When SRO [I4/mcm] (under biaxial strain of +0.5% in the (110) plane) is calculated with DFT-PBEsol, the magnetic moment is 0.33 μB per atom. In experiments on SrRuO3 (Pnma), the net moment is 0.324 μB/atom (roughly, extrapolated to 0 K, by SQUID magnetometry, on a single crystal). We ran DFT-PBE on CoCu [Pm-3m] and found that its magnetic moment is 0.75 μB per atom. We ran DFT (LDA) on FePtPdNi [P2/m] (+4.5% uniaxial strain along [100]) and found that its magnetic moment is 1.09 μB per atom. We ran revPBE on BaFe2PbO6 [P4/mmm] and found that its magnetic moment is 0.71 μB per atom. When AlLa2O6Ru [P4/mmm] (at 3 GPa) is calculated with DFT (r2SCAN), the magnetic moment is 0.10 μB per atom. When cadmium cobaltite spinel is calculated with PBE+U, the magnetic moment is 0.00 μB per atom. We ran DFT-PBEsol on HfO8Ru2Zr [C222] (remark: not the ground state) and found that its magnetic moment is 0.23 μB per atom. We ran DFT-PBEsol on BaFeO3 [Pm-3m] (collinear AFM, moments changing sign from one (110) plane to the next) and found that its magnetic moment is 0.00 μB per atom. Experimentally, BaFeO3 (cubic perovskite, Pm-3m) has a saturation moment per atom of 0.7 μB (powder, in a saturating field, magnetisation). When BCo2Ni [Pnma] ((001) plane strained biaxially by +2.25%, remaining dimensions unchanged) is calculated with DFT-PBEsol, the magnetic moment is 0.64 μB per atom. When cubic O3PbV (at 12 GPa) is calculated with DFT-PBE (remark: doubtful), the magnetic moment is 0.07 μB per atom. When VSnSe2S2 [P3m1] (-4.5% uniaxial strain along [1-100]) is calculated with r2SCAN+rVV10, the magnetic moment is 0.18 μB per atom. When ZnMnO3 [I4/mcm] is calculated with DFT-PBEsol, the magnetic moment is 0.00 μB per atom. We ran DFT-PBEsol on Eu3La3Ga2O10 [Fmm2] and found that its magnetic moment is 1.11 μB per atom. We ran PBE+U on RbMnSe2O6 [P63mc] and found that its magnetic moment is 0.40 μB per atom. When CrMnO6Y2 [P21/c] is calculated with PBE+U, the magnetic moment is 0.70 μB per atom. We ran DFT-PBEsol on MnNi [P4/mmm] (under uniaxial strain of -1.5% in the [001] direction) and found that its magnetic moment is 0.00 μB per atom.